DFT results

| Formula | Symmetry | Case | experimental value | Method | Remark | Calculated band gap [eV] |
|---|---|---|---|---|---|---|
| CrAl4 | - | (101) surface slab, about 12 Å thick ({215} on the underlying tetragonal axes), with Ga for the outermost Al | - | HSEsol | - | 0.00 |
| Mg2GeSiO6 | Cc | - | - | HSE06@PBE | - | 5.35 |
| Nb2Si | I4/mcm | (101)-oriented surface, 3.9 Å film | - | HSE | - | 0.00 |
| HfZr3Ti4Al6 | Imm2 | - | - | TM | - | 0.00 |
| boron monoselenide | Fmm2 | atomically thin sheet, 2 layers | - | GW (G0W0 from r2SCAN) | doubtful: the result may owe much to the strain of another method's geometry | 3.72 |
| Mg3PtGa3Ge2 | P-62m | - | - | r²SCAN | - | 0.00 |
| Sr2CaV2O7 | Amm2 | - | - | HSE | - | 0.00 |
| ScPt3Al2 | P6_3/mmc | (10-10)-oriented surface, 11.1 Å film | - | GAM | - | 0.00 |
| In2Ga2S3Se | Cm | atomically thin sheet, 2 layers | - | HSE06+D3 | - | 2.41 |
| Cu7Zn2 | P-62m | (10-10) surface, 6.0 Å film | - | HSE | - | 0.00 |
| CoNiCu | P4/nmm | (100)-oriented surface, 4.9 Å film | - | HSE | - | 0.00 |
| Cs2NiPo2 | Immm | - | - | HSE | - | 1.20 |
| Sc3Rh | Pnma | - | Sc3Rh (phase not stated): band gap 0 eV (a metal, no gap) | HSE | - | 0.00 |
| CsAlH2 | Cmcm | - | - | RS-DDH | - | 1.60 |
| Nb5Se4 | I4/m | - | band gap 0 eV (a metal, no gap) | BLYP | - | 0.00 |
| Hf3ZrBi2P2 | P3m1 | (11-20)-oriented surface, 9.5 Å film | - | r²SCAN | - | 0.00 |
| RuPdGa2 | - | (110) surface slab, about 9 Å thick, with Al for the outermost Ga | - | HISS | - | 0.00 |
| TiNiSi | P-62m | - | - | r²SCAN | - | 0.00 |
| LaLuS3 | Pnma | - | - | HSE12s | - | 3.39 |
| Pd3V2S8 | P-3m1 | atomically thin sheet, 3 layers | - | sX-LDA | - | 1.99 |
| ZrAl2Si | I4/mmm | - | - | vdW-DF-C09 | - | 0.00 |
| BaBi5 | Immm | - | - | HSE | - | 0.00 |
| Ta3VFe4P4 | Pm | - | - | optB86b-vdW | - | 0.00 |
| HgTeSe2 | C2/m | atomically thin sheet, 2 layers | - | HSEsol | - | 1.30 |